Computed values

* Sn2HF in P-4m2, under 6 GPa pressure: PET-OMat-S (machine-learned potential) (remark: doubtful: it relaxed to a cell whose proportions differ from the given one's by over 8%) volume 16.8 Å³ per atom
* Hg2SSe in P3m1, -0.75% biaxial strain in the (0001) plane: Stillinger-Weber (force field) volume 26.3 Å³ per atom
* Ge3SiO8 in C2/m: PBE volume 9.3 Å³ per atom
* L10 NiCo: CHGNet 0.3.0 (machine-learned potential) volume 10.8 Å³ per atom
* t-ZrO2: PBE volume 11.6 Å³ per atom [measured: volume 11.16 Å³/atom (diffraction)]
* In4BSb5 in Cm: PET-OMat-S (machine-learned potential) volume 32.1 Å³ per atom
* La2LuAlO6 in R-3, -1.5% biaxial strain in the (0001) plane: PBE volume 12.7 Å³ per atom
* Sc4AlN5 in R-3m, biaxially strained by +2% in the (0001) plane: PBE volume 11.3 Å³ per atom
* Ni3Cu in I4/mmm, uniaxially strained by -1.5% along [110]: SevenNet-l3i5 (machine-learned potential) volume 10.9 Å³ per atom
* SnSi2Ge3 in P3m1, under 1 GPa pressure: GFN1-xTB (tight binding) volume 24.3 Å³ per atom
* MgZn7Te8 in Pm: PBEsol volume 28.7 Å³ per atom
* Sr2Ga3Al5 in P2, at 1 GPa: PBEsol volume 21.0 Å³ per atom